formula, space group, case, functional, calculated band gap [eV], experiment
Cs2GeCl5Br, I4mm, "(100) surface, 3.7 Å film", HISS, 4.2, -
ordered Sn0.5Ge0.5Se0.5Te0.5, "R3m, No. 160", "(11-20) facet, film thickness 6.3 Å", HSEsol, 0.9, -
RuSr2H6, "Fm-3m, No. 225", -, HISS+SOC, 4.2, -
WNiP2, "P63/mmc, No. 194", "(10-10) facet, film thickness 11.5 Å", hybrid DFT (HSE06), 0.0, -
In3P2As, "P63mc, No. 186", "(10-10) facet, film thickness 3.6 Å", mBEEF, 1.9, -
MgZrIrIn, F-43m, "(110) surface, 4.6 Å film", DFT (r2SCAN), 0.0, -
Fe2RuCo5Ni2, Cm, -, DFT (PBEsol), 0.0, -
SnInI3, "C2/m, No. 12", -, DFT (PBEsol), 1.2, -
AuCuRu4Sc6, "I4/mmm, No. 139", -, DFT (r2SCAN), 0.0, -
TaCo3, P63/mmc, "(10-10) surface, 8.8 Å film", SOGGA, 0.0, -
AgNa4Cl5, "R-3m, No. 166", -, hybrid DFT (HSE06), 4.6, -
Ag2RhMg3, -, "(101)-oriented slab, thickness ≈ 9 Å, indices referred to the ordered cell", HSE12s+SOC, 0.0, -
In2CoSc3, "P4/mmm, No. 123", "(110) facet, film thickness 4.5 Å", vdW-DF2, 0.0, -
Sn3O4, "P21/c, No. 14", "atomically thin sheet, 2L", HSEsol, 2.7, "Sn3O4 (P21/c): band gap = 2.46 eV (powder, nanostructure, UV-vis diffuse reflectance)"
ordered Sn0.25Ge0.75, "Cmcm, No. 63", -, hybrid DFT (HSE06), 0.0, -
In2Au2Mg3Ge2, "Cm, No. 8", -, DFT (LDA), 0.0, -